Within hybrid DFT (HSE06), WMoTe4 (P-3m1) is found to have a calculated Eg (direct) of 1.24 eV.
RbPO₃ (No. 62) was studied in hybrid DFT (HSE06), where its calculated Eg (direct) equals 6.58 eV, its calculated density equals 2.99 g/cm^3 and its formation energy with respect to competing phases equals 9 meV atom⁻¹.
Within hybrid DFT (HSE06), MgWO₄ (No. 186) is found to have a calculated Eg (direct) of 6.65 eV, a calculated density of 2.90 g/cm^3 and a formation energy with respect to competing phases of 14 meV atom⁻¹. When MgWO4 (P2/c) is measured, the optical gap is 4.17 eV (at an unstated temperature, by ultraviolet–visible spectroscopy, on a sample made by solid-state reaction). When MgWO4 (monoclinic, P2/c) is measured, the density is 6.8 g/cm³.
Within hybrid DFT (HSE06), Mg₅Fe₂H₁₂ (No. 8) is found to have a calculated Eg (direct) of 2.41 eV.
TlCrSe₂ (No. 160) was studied in hybrid DFT (HSE06), where its calculated Eg (direct) equals 1.67 eV and its calculated density equals 7.26 g/cm^3.
C1b MgAgAs was studied in hybrid DFT (HSE06), where its calculated Eg (direct) equals 0.17 eV.
RbV₂S₂F (No. 123) was studied in DFT (r2SCAN), where its calculated Eg (direct) equals 2.04 eV.
Within HSEsol, CaCuP (No. 194) is found to have a calculated Eg (direct) of 1.45 eV, a calculated density of 4.14 g/cm^3 and a formation energy with respect to competing phases of -144 meV atom⁻¹.
Rb₂TeBr₂Cl₄ (No. 87) was studied in HSEsol, where its calculated Eg (direct) equals 3.33 eV, its calculated energy gap including spin-orbit interaction equals 2.85 eV, its calculated density equals 3.50 g/cm^3 and its formation energy with respect to competing phases equals 1 meV atom⁻¹.
Within r2SCAN+U+rVV10, Mn₂FeCl₆ (No. 18) is found to have a calculated Eg (direct) of 3.29 eV.
Li4BaAs2 (R-3m) was studied in hybrid DFT (HSE06), where its calculated Eg (direct) equals 1.79 eV.
Within hybrid DFT (HSE06), β-PbF₂ is found to have a calculated Eg (direct) of 5.86 eV. As measured, it has a band gap of 5.84 eV (298 K, reflectance).
Within HSE06+D3, Bi₂ZnTiO₆ (No. 99) is found to have a calculated Eg (direct) of 4.11 eV, a calculated density of 7.88 g/cm^3 and a formation energy with respect to competing phases of 79 meV atom⁻¹.
Ba3Ca3GaBi2F (Amm2) was studied in r2SCAN+rVV10, where its calculated Eg (direct) equals 0.19 eV.
Na₂MgSiS₄ (No. 7) was studied in r2SCAN+rVV10, where its calculated Eg (direct) equals 3.98 eV.
Within hybrid DFT (HSE06), AgBaTeF (P4/nmm) is found to have a calculated Eg (direct) of 2.44 eV.
Li2ReO3 (R-3c) was studied in hybrid DFT (HSE06), where its calculated Eg (direct) equals 2.78 eV.
Within hybrid DFT (HSE06), tetragonal LiYO₂ (No. 141) is found to have a calculated Eg (direct) of 5.95 eV.
Within hybrid DFT (HSE06), K2Cu2GeS4 (C222) is found to have a calculated Eg (direct) of 2.17 eV.
La₂MgSiS₆ (No. 14) was studied in DFT (PBE), where its calculated Eg (direct) equals 1.82 eV.
YBS₃ (No. 4) was studied in r2SCANh, where its calculated Eg (direct) equals 2.85 eV, its calculated density equals 3.42 g/cm^3 and its formation energy with respect to competing phases equals 63 meV atom⁻¹.
Na2ZnS2 (P-4m2) was studied in hybrid DFT (HSE06), where its calculated Eg (direct) equals 2.92 eV.
Within hybrid DFT (HSE06), Cs₂LiInF₆ (No. 225) is found to have a calculated Eg (direct) of 7.75 eV, a calculated density of 4.95 g/cm^3 and a formation energy with respect to competing phases of 30 meV atom⁻¹.
BiCdO₂Cl (No. 11) was studied in hybrid DFT (HSE06), where its calculated Eg (direct) equals 4.29 eV, its calculated density equals 6.60 g/cm^3 and its formation energy with respect to competing phases equals -49 meV atom⁻¹.
Within hybrid DFT (HSE06), BS (R-3m) is found to have a calculated Eg (direct) of 4.01 eV.
Within r2SCANh, LiCuS (No. 67) is found to have a calculated Eg (direct) of 2.78 eV, a calculated density of 3.33 g/cm^3 and a formation energy with respect to competing phases of 15 meV atom⁻¹.
Li₃BN₂ (No. 136) was studied in hybrid DFT (HSE06), where its calculated Eg (direct) equals 5.23 eV.
TlBSe₃ (No. 9) was studied in HSEsol, where its calculated Eg (direct) equals 2.13 eV, its calculated density equals 6.29 g/cm^3 and its formation energy with respect to competing phases equals 1 meV atom⁻¹.
Ge2SeS (P21/m) was studied in HSE06+D3, where its calculated Eg (direct) equals 1.62 eV, its calculated density equals 4.77 g/cm^3 and its formation energy with respect to competing phases equals 7 meV atom⁻¹. Experiment gives Ge2SeS (alloy, Pnma) a smallest direct gap of 1.38 eV (polarised absorption and photoreflectance).
LiAl(CN₂)₂ (No. 58) was studied in hybrid DFT (HSE06), where its calculated Eg (direct) equals 4.85 eV.
Ba₂BeP₂ (No. 72) was studied in hybrid DFT (HSE06), where its calculated Eg (direct) equals 1.23 eV.
Within hybrid DFT (HSE06), K₃Na₂Se₄I (No. 166) is found to have a calculated Eg (direct) of 1.77 eV.